DFT results

compound & space group & case & theory & remark & result & experimental value \\
\hline
Na2SeI4 & I4/mmm & - & PBEsol & without LO-TO splitting & top optical phonon 163 cm-1 & - \\
SiC3O8 & C2, no. 5 & - & DD-RSH-CAM & - & calculated band gap 11.64 eV & - \\
LaNi2P2 & I4/mmm & at 5 GPa & HSE06 & - & calculated band gap 0.00 eV & LaNi2P2 (I4/mmm) at ambient pressure: band gap = 0 eV (metallic, no gap) \\
Sc4SiSe3 & I4/mmm, no. 139 & +1% [100] uniaxial strain & PBEsol & without LO-TO splitting & top optical phonon 361 cm-1 & - \\
PoGa2S4 & I4/m, no. 87 & - & r2SCAN & - & hole mass (harmonic mean over directions) 0.953 m_e & - \\
AuPd2Sn2Sb & R-3m, no. 166 & cell parameters taken from AuIn2Sn2Sb & rMS-RPBEl & doubtful & density of states within about 0.2 eV of the Fermi level 0.535 states/eV per atom & - \\
BiTeF & P6_3mc, no. 186 & - & PBEsol & - & static permittivity 31.4 & - \\
magnesium carbodiimide & R-3m, no. 166 & -3% [11-20] uniaxial strain & LDA & - & volume 10.3 Å³/atom & - \\